First-principles data

| Formula | Space group | Case | Theory | Result | measured |
|---|---|---|---|---|---|
| Gd4Ga2O9 | P21/c | - | DFT-HSE06 | formation enthalpy -3.05 eV atom⁻¹ | - |
| monoclinic Ti23HfZn12O60 | Cm, monoclinic | - | DFT-HSE06 | theoretical electronic band gap Eg with SOC included 4.47 eV | - |
| tetragonal Cd11Ba(101) slab | I41/amd, tetragonal | - | DFT-r2SCAN | E_vac − EF 3.57 eV | - |
| K2Ba8O8(O2) | P1 | - | r2SCAN+rVV10 | bulk modulus K 51 GPa | - |
| SrCaPb | Pnma | (210) surface | DFT-r2SCAN | surface energy γ 0.69 J m⁻² | - |
| monoclinic Zr5O2N | C2/c, monoclinic | interstitial He | DFT-r2SCAN | binding energy (BE) of one additional He atom -2.65 eV; ΔV on adding one He atom 5.0 Å^3; total magnetic moment of the cell with one extra He atom relative to the pristine cell 0.00 μB | - |
| AlB2-type TiB2 | P6/mmm, hexagonal | Au in dilute solid solution | DFT-PBEsol | Au solution energy E_sol 4.16 eV; dissolution energy of gold at saturation 4.16 eV; ΔV per Au atom 5.6 Å^3 | - |
| Mn2Al5 | P63/mmc | (11-20) surface | DFT-r2SCAN | surface energy γ 1.52 J m⁻² | - |
| tetragonal Ga2Ca3O6 | I4/mmm, tetragonal | - | DFT-PBEsol | calculated density 4.42 g cm⁻³; E_compound − E_competing phases 68 meV/atom | - |
| triclinic PtC6N4H12Cl2 | P-1, triclinic | - | r2SCAN+rVV10 | mean atomic volume 10.6 Å3/atom | volume = 11.15 Å³/atom (100 K, diffraction) |
| monoclinic W2BaO6 | C2/m, monoclinic | - | DFT-HSE06 | theoretical bandgap energy 2.49 eV | - |
| orthorhombic Hf3GeN | Cmcm, orthorhombic | N interstitial | DFT-r2SCAN | binding energy (BE) of one additional N atom 0.91 eV; ΔV on adding one N atom 9.1 Å^3; total magnetic moment of the cell with one extra N atom relative to the pristine cell 0.00 μB | - |
| orthorhombic In2CdGeN4 | Pmn21, orthorhombic | - | DFT-r2SCAN | calculated density 6.80 g cm⁻³; E_compound − E_competing phases -3 meV/atom; E_coh 3.70 eV atom⁻¹ | - |
| Mo3Al2C | P4132 | (110) surface | DFT-r2SCAN | O adsorption energy (r2SCAN) -1.61 eV; N adsorption energy (r2SCAN) -1.35 eV; r2SCAN-calculated ΔΔE_ads(N − O) 0.261 eV | - |
| Ba3FeTa2O9 | P-3m1 | - | DFT-r2SCAN | bulk modulus K 149 GPa | - |
| monoclinic Sn5Cu6(11-1) slab | C2/c, monoclinic | - | DFT-r2SCAN | E_vac − EF 4.39 eV | - |